Simulation summary

| Formula | Symmetry | Case | Theory | Remark | Result | experiment |
|---|---|---|---|---|---|---|
| ZrCl₃ | P6₃/mcm, No. 193 | neutral interstitial chlorine (Clᵢ), 24-site supercell, μ_Cl at the Cl-rich limit | rev-vdW-DF2 | - | formation energy E_f -0.96 eV | - |
| rocksalt HfN | - | nitrogen-site carbon (C_N), 1 in every 16 substituted | PET-MAD-S 1.6 (machine-learned potential) | - | substitution energy E_sub 1.07 eV | - |
| HfAl₃ | C2/m, No. 12 | aluminum-site gallium (Ga_Al) (site 1 of 3), 1 in every 24 substituted | DFT (PBEsol) | - | substitution energy E_sub -0.12 eV | - |
| NbSi₃C₄ | P3m1, No. 156 | neutral silicon vacancy (V_Si) (site 1 of 3), vs. pure elements, 32 atoms/cell | DFT (r2SCAN) | - | formation energy E_f 6.74 eV | - |
| LaYO₃ | C2/m, No. 12 | - | DFT (PBE) | doubtful: it includes the strain energy of another functional's geometry | E_f -3.36 eV atom⁻¹ | - |
| MnReS4 | P-1 | - | MACE-MPA-0+D3(BJ) (machine-learned potential) | without LO-TO splitting | top zone-centre optical mode 373 1/cm | - |
| GaAlPSb | - | (112̄0) surface slab, film thickness ~8 Å, plane indexed on the ordered lattice, Bi replacing the outermost Sb atoms | PBE+D3(BJ) | - | EA 3.69 eV | - |
| Ge₃C | P6₃mc, No. 186 | neutral germanium vacancy (V_Ge) (next to 1 C), 32-site supercell, μ_C at the C-rich limit | DFT (PBE) | doubtful: it includes the strain energy of another functional's geometry | formation energy E_f 0.36 eV | - |
| L10 PdAu | - | palladium-site indium (In_Pd), 1 in every 16 substituted | DFT (PBEsol) | - | substitution energy E_sub -1.34 eV | - |
| (101̄0) w-BN surface | - | film 13.2 angstroms in thickness | HSE06@PBE | - | ionization energy 7.30 eV | - |
| SnSi2Ge3C6 | Cm | - | DFT (r2SCAN) | - | directionally averaged hole effective mass (harmonic mean) 0.419 m0; SnSi₅C₆–SnGe₅C₆ mixing energy (Cm endmembers as reference) 8.394 meV atom⁻¹ | - |
| Sn₂SSe₃ | Pc, No. 7 | nanosheet, 1 layer thick | PET-OMat-S+D3(BJ) (machine-learned potential) | - | energy of cleavage 0.35 J/m² | - |
| Hf₂S₂SeTe | Pm, No. 6 | nanosheet, 2-layer | DFT (r2SCAN) | - | ionization energy 5.19 eV | - |
| Sb₄P₃I₃ | - | nanosheet | DFT (PBE) | - | E_f -0.06 eV atom⁻¹ | - |
| Sb₂S₃ | Pnma, No. 62 | - | PBE+D3(BJ) | - | cell length a 11.16 Å; length of lattice vector b 3.840 Å; cell parameter along the c axis 10.92 Å; mass density 4.819 g/cc; mean nearest-neighbour distance 2.544 Å; mean layer spacing 5.582 Å | a = 11.299, b = 3.828, c = 11.214 Å (173 K, diffraction, on the paper's own axes), density = 4.64 g/cm³ (orthorhombic) |
| InTaS2Se2 | P21/c | (001) surface, 9.5 Å film | DFT (r2SCAN) | - | EA 4.74 eV | - |